Calculated properties

compound  space group  system  theory  result  measured
POF  P21  -  LDA  lowest optical phonon frequency at Γ (imaginary shown as negative) 106.1 1/cm  -
Hg2MgTe3  Imm2, no. 44  -  PET-OMat-S (machine-learned potential)  lowest optical phonon frequency at Γ (imaginary shown as negative) 23.62 1/cm  -
ordered Cd0.5Hg0.5S0.75Se0.25  Amm2, no. 38  -  PET-MAD-S 1.6 (machine-learned potential)  compression modulus 54 GPa  -
Ba3GeO  Pm-3m  -  MACE-MPA-0 (machine-learned potential)  atomic volume 31.4 Å³/atom  -
ordered WSnTe2.5Se1.5  Pm, no. 6  -  rVV10  ΔE_f -0.03 eV per atom  -
L10 FeNi  -  +0.5% isotropic strain within the (110) plane  HSE03  magnetization M 2.05 μB/atom  unstrained Fe0.5Ni0.5 (alloy, Fm-3m): saturation moment per atom = 1.69 μB (experimental value quoted from Swartzendruber et al.)
layered CoLiO2  -  +2.4% uniaxial strain parallel to [1-100]  r²SCAN  theoretical minimum direct energy gap 1.898 eV  -
lonsdaleite Ge  -  -1.5% uniaxial strain parallel to [1-100]  Tersoff (force field)  atomic volume 22.4 Å³/atom  unstrained Ge (Fd-3m): volume = 22.64 Å³/atom (298 K, diffraction)